First-principles data

| Compound | Symmetry | Case | measured | Theory | Remark | Mean atomic volume [Å³ per atom] |
|---|---|---|---|---|---|---|
| Sb7GaP4As4 | Pmm2 | - | - | PET-OMAD-S (machine-learned potential) | - | 23.1 |
| Y2HfGeO7 | Cm | - | - | SevenNet-0 (machine-learned potential) | - | 15.5 |
| CdZn3O4 | P3m1 | - | - | PBE+U | - | 12.9 |
| L12 PdCu3 | Pm-3m | - | volume 12.56 Å³/atom (diffraction) | DFT (PBEsol) | - | 12.1 |
| Cd3S2Se | R3 | - | - | DFT (PBEsol) | - | 25.9 |
| IrNiSi2 | Pmn21 | - | - | DFT (r2SCAN) | - | 13.3 |
| Hf9Fe8Ni3 | I4/m | - | - | DFT (PBE) | - | 15.1 |
| SiGe | P3m1 | at 4 GPa | - | GFN1-xTB (tight binding) | - | 22.0 |
| 2H-SiC | P63mc | +1.5% biaxial strain in the (10-10) plane | unstrained SiC (P63mc): volume 10.34 Å³/atom (diffraction) | DFT (PBEsol) | - | 10.6 |
| NaAgCl2 | P4/mmm | - | - | SevenNet-0 (machine-learned potential) | - | 22.4 |
| NaNi2 | Fd-3m | - | - | DFT (r2SCAN) | doubtful | 14.0 |
| delta-TiH2 | Fm-3m | -0.75% biaxial strain in the (110) plane | unstrained TiH2 (Fm-3m): volume 7.25 Å³/atom (diffraction) | DFT (PBE) | - | 7.2 |
| HfTaW4 | F-43m | - | - | SevenNet-l3i5 (machine-learned potential) | - | 18.0 |
| HfTiC2 | C2/m | +3.6% biaxial strain in the (100) plane | - | PET-OMAD-S (machine-learned potential) | - | 11.7 |
| InScAl2N4 | P3m1 | +2% biaxial strain in the (10-10) plane | - | DFT (r2SCAN) | - | 13.0 |
| Mn2V2Ta2O9 | P-3c1 | - | - | PBE+U | - | 11.9 |